- Ni2ZrSb in P63/mmc: MS-B86bl cell volume per atom 15.7 Å³/atom
- RbLiZrF6 in P312: PET-MAD-S 1.6 (machine-learned potential) bulk modulus K 28 GPa
- YSe in Fm-3m, constrained to the YS lattice: PET-OMat-S (machine-learned potential) bulk modulus K 132 GPa [experiment: YSe (Fm-3m): bulk modulus = 82 GPa (powder, high-pressure energy-dispersive XRD)]
- AlKSiO4 in I-4, -1.5% isotropic strain within the (001) plane: GGA-PBEsol threshold energy for strong absorption (10 per micrometer) 6.674 eV, reflectance at 589 nm 5.200 %, optical constant n at 589 nm 1.591, extinction coefficient at 589 nm 0.000, optical constant n at 193 nm 1.901, extinction coefficient at 193 nm 0.110 [experiment: unstrained AlKSiO4 (kaliophilite): refractive index = 1.532 (at 589 nm)]
- MnSnPAs in I212121: GGA-PBEsol (remark: not the ground state) formation energy from the elements 0.06 eV per atom
- MgGeO3 in P4mm: rev-vdW-DF2 formation energy from the elements -2.05 eV per atom [experiment: MgGeO3 (phase not stated): formation enthalpy = -1208.3 kJ/mol (298 K)]
- Ag2CuFr3As2 in C2/m: GGA-PBEsol harmonic average of the effective mass of holes over crystal directions 0.911 m₀, isotropic shear modulus μ (Hill approximation) 7.54 GPa, Hill Young's modulus EH 20.31 GPa, VRH Poisson's ratio 0.346, isotropic aggregate VP 2.123 km s⁻¹
- BaRbCl3 in R-3, constrained to the RbPbCl3 lattice: PBEsol+D3 computed smallest valence-to-conduction band gap at the same k-point 5.631 eV
- Cr7Ti6 in R-3m: GGA-PBEsol average DOS within approximately ±0.4 eV of the Fermi level 1.063 states/eV per atom
- ScB3N4 in Amm2, chemically ordered, Imm2: HSE06 hybrid DFT (remark: doubtful: a label or description may not fit the structure that was computed) extinction coefficient at 193 nm 0.938
- orthorhombic Sb2Se3 in Pnma: r2SCAN+D4 computed smallest valence-to-conduction band gap at the same k-point 1.173 eV [experiment: smallest direct gap = 1.17 eV (orthorhombic, 298 K)]
- Pb7Nb10 in P-31m: GGA-PBEsol average DOS within approximately ±0.4 eV of the Fermi level 0.655 states/eV per atom
- Zr3Se2 in I4/mmm: rVV10 lowest zone-center optical phonon frequency (negative if imaginary) 77.55 cm⁻¹
- FeLa3O6 in Cmc21: LC-ωPBE net magnetization 0.50 μB per atom
- Cu8Ca4SiGeAs6 in I-42m: OFR2 average DOS within approximately ±0.4 eV of the Fermi level 0.281 states/eV per atom
- Ga2In2STe3 in P3m1: vdW-DF-cx harmonic average of the effective mass of holes over crystal directions 0.133 m₀
- Ta4Nb7 in P-1, at 12 GPa: GGA-PBEsol average DOS within approximately ±0.4 eV of the Fermi level 1.324 states/eV per atom
- MgCa5Te5S in Cm: GW (G0W0@r2SCAN) computed band-gap energy 3.16 eV
- Sn3WS4Se4 in Pm: rev-vdW-DF2 formation energy from the elements -0.40 eV per atom
- PtHfSr2O6 in C2/m: SOGGA (remark: doubtful) harmonic average of the effective mass of holes over crystal directions 2.788 m₀
- Zr2HfSTe5 in Cm, +0.5% isotropic strain within the (001) plane: HSE06+D3(BJ) computed band-gap energy 0.00 eV
- Co3W in P4/mmm: MACE-MPA-0 (machine-learned potential) formation energy from the elements 0.09 eV per atom
- Sr2HfBiO6 in P21/c: BLYP (remark: doubtful: it includes the strain energy of another functional's geometry) formation energy from the elements -2.61 eV per atom
- C5H3I2N in Fmm2: HSE06+D3 cell volume per atom 17.1 Å³/atom [experiment: volume = 16.30 Å³/atom (148 K, diffraction)]
- Ga2CuPtSr in P4/nmm: r2SCAN+D3(BJ)-ATM cell volume per atom 19.1 Å³/atom
- Rb2AgCrI6 in P-3m1: MS1 (remark: doubtful) harmonic average of the effective mass of holes over crystal directions 1.866 m₀
- Ga2AlIn5PAs7 in Pm, -3% isotropic strain within the (100) plane: evGW@r2SCAN computed band-gap energy 0.90 eV
- BaIrGeO6 in P312, +2% biaxial strain in the (0001) plane: rSCAN average DOS within approximately ±0.2 eV of the Fermi level 0.890 states/eV per atom, largest atomic spin magnetic moment 0.000 Bohr magnetons
- Al4CO4 in Cmc21: DD-RSH-CAM threshold energy for strong absorption (10 per micrometer) 7.292 eV, reflectance at 589 nm 6.465 %, optical constant n at 589 nm 1.682, extinction coefficient at 589 nm 0.000, optical constant n at 193 nm 1.938, extinction coefficient at 193 nm 0.000 [experiment: Al4CO4 (orthorhombic): refractive index = 2.01 (at 589 nm, greatest principal value)]
- C10H8N2S2 in P21/c, at 1 GPa: r2SCAN+D3(BJ)-ATM conduction-band effective mass 1.42 m₀
- SnPbTe2 in P4/mmm: r2SCAN meta-GGA lattice constant a 4.564 Å, c 6.470 Å, mass density 7.161 g cm⁻³, mean nearest-neighbour (NN) spacing 3.227 Å, shortest Pb nearest-neighbour distance 3.227 Å, longest Pb bond length in the first coordination shell 3.235 Å
- Al3GaMg2O8 in R3m, biaxially strained by +2.4% in the (10-10) plane, cell otherwise fixed: DD-RSH-CAM computed band-gap energy 6.85 eV